Crystal, Space group, Case, Method, Result, experimental value
AgCl6Cs2Tl, Fm-3m, -, time-dependent LDA, main peak of electron energy loss by TDDFT 21.9 eV, -
AsGeMoTe2, P-3m1, -, HSE06 with spin-orbit coupling, calculated band gap 0.70 eV, -
Au4Sr5, P21/c, "wavelength: 633, thickness: 10", "PBEsol, from the optical spectrum", plasma energy of the free electrons 2.53 eV, -
Bi3LiPd5, P63/mcm, -, r2SCAN+rVV10, net moment 0.00 μB/atom, -
Cl2O3Sb2Zn, Pnma, -, hybrid DFT (HSE06), calculated band gap 5.01 eV, -
Br4CdGeSb2, P3m1, -, HSE06+D3, volume 29.6 Å³/atom, -
ZrTa2Tc2Os, Cmmm, -, DFT (r2SCAN), resistivity at 300 K of a square wire 8 nm wide in r2SCAN 20.0 μΩ cm, -
Cl6Na3Tb, R3, -, DFT (r2SCAN), "largest coupling of a longitudinal thickness vibration 0.0 %; largest longitudinal piezoelectric strain coefficient 1.6 pC/N; largest longitudinal piezoelectric stress coefficient 0.03 C/m²; largest transverse coefficient e31,f of a clamped film 0.07 C/m²; largest longitudinal piezoelectric voltage coefficient 30.2 mV m/N; largest harvesting figure e31,f²/ε 0.1 GPa", -
LuTiTaO6, P3, -, "HSE06, of the electrons alone, at long wavelengths", birefringence 0.245; refractive index 2.083, -
L21 CuRh2Sn, -, -, DFT (r2SCAN), volume 14.6 Å³/atom, volume 14.51 Å³/atom (diffraction)
B6Be2CoLu2, Cmmm, -, DFT (r2SCAN), energy of formation -0.53 eV/atom, -
AlCu7, Fm-3m, -, DFT (r2SCAN), share of sunlight that a flat surface absorbs 21 %; plasmonic quality −ε1/ε2 at 800 nm 4.02; reflectance at 800 nm 91 %; transmittance of daylight through a film 10 nm thick 41 %; contrast of the reflectance between polarisations at 800 nm 0 points, -